Crystal  Symmetry  Method  Bulk modulus [GPa]  expt.
Au₄SrZn₆  No. 187  r2SCAN  95  -
Fe2Ni  C2/m  r2SCAN  184  Fe2Ni (alloy, Fm-3m): bulk modulus 101.6 GPa (298 K, adiabatic)
AlRh₂Y₂Zn  No. 72  r2SCAN  101  -
GaNbO₄  No. 30  r2SCAN  200  -
HfN₃Ta  No. 62  r2SCAN  277  -
Hf₂Ni₂Sn  No. 136  r2SCAN  155  -
Ba₃BrGaS₄  No. 62  r2SCAN+rVV10  45  -
PtRhSr₂Zn  No. 44  r2SCAN  70  -
AgCa₂O₆Ru  No. 146  r2SCAN  102  -
Ba₂O₈P₂Sr  No. 166  r2SCAN  83  -
BrNO₃  No. 19  r2SCAN+rVV10  15  -
SrLa5Ag6  Cmmm  r2SCAN  51  -
GaNScY₂  No. 123  r2SCAN  101  -
Au₈ScZn₂  No. 12  r2SCAN  135  -
Ag₁₂Sr₂Zn₅  No. 166  r2SCAN  79  -
FeO₆RuSn  No. 102  r2SCAN+U  211  -